We ran WC+SOC on galena (PbS) (Fm-3m) (shear strain of +3.6% between the [001] and [110] directions) and found that its calculated bandgap is 0.00 eV. Experiment gives unstrained PbS (Fm-3m) a band gap of 0.41 eV (powder, diffuse reflectance). We ran MACE-MPA-0 (machine-learned potential) on CaAgAs (P6_3/mmc) (in the SrAgAs lattice) and found that its bulk modulus K is 31 GPa. When Si3Sn (P-4m2) is calculated with GFN1-xTB (tight binding), the cell volume per atom is 24.1 Å3/atom. When GaAlN2 (R3m) is calculated with PBE0@PBE, the calculated bandgap is 4.43 eV. When SnGe (F-43m) is calculated with PBE, the ρ is 5.318 g/cm3, the mean nearest-neighbour distance is 2.687 Å, the a is 6.206 Å and the mean bond length between the Sn site and its 4 nearest neighbours is 2.687 Å. We ran PET-OMat-S (machine-learned potential) on CoPtPd (P3m1) and found that its cell volume per atom is 14.2 Å3/atom. We ran PBE+U+D3(BJ) on CuSnF6 (R-3) (+2% uniaxial strain along [0001]) and found that its calculated bandgap is 0.00 eV. We ran PBE on cubic perovskite KMgF3 (Pm-3m) (biaxial ε_∥ = +2.4%, (001) plane) and found that its cell volume per atom is 13.7 Å3/atom. Experimentally, unstrained KMgF3 (Pm-3m) has a volume of 12.67 Å³/atom (diffraction). We ran PBEsol on TaNbC2 (P4/mmm) (+2% biaxial strain in (110), no Poisson relaxation) and found that its mean nearest-neighbour distance is 2.226 Å, its shortest C nearest-neighbour distance is 2.226 Å and its longest C–X distance (X = first-shell neighbor) is 2.270 Å. When rock-salt NaF (Fm-3m) is calculated with PBE, the cell volume per atom is 13.1 Å3/atom. In the lab, it shows a volume of 12.49 Å³/atom (341 K, diffraction). When TiNb2N3 (P-3m1) is calculated with MS2, the DOS within ~0.2 eV of E_F is 0.434 states/eV per atom. We ran HSE06@PBE on chalcopyrite MgSiAs2 (I-42d) and found that its calculated bandgap is 1.75 eV. In the lab, MgSiAs2 (I-42d) shows a band gap of 1.83 eV. When Ag2InGaO4 (P2/m) is calculated with RPBE, the calculated bandgap is 0.24 eV. We ran BLYP on MnFePtCo5 (Pmmm) (uniaxial ε_[001] = -3.6%, ε_⊥ = 0) and found that its DOS within ~0.2 eV of E_F is 1.544 states/eV per atom, its spin polarization near E_F is 8.97 % and its highest spin magnetic moment among all atomic sites is 2.431 μB. We ran PBEsol on Cd5S4Se (Cm) and found that its reciprocal of the direction-averaged inverse hole effective mass is 0.249 m₀. When RuCo2Cu (Cm) (+3% biaxial strain in (100), no Poisson relaxation) is calculated with PBE (remark: doubtful), the longest Cu–X distance (X = first-shell neighbor) is 2.688 Å.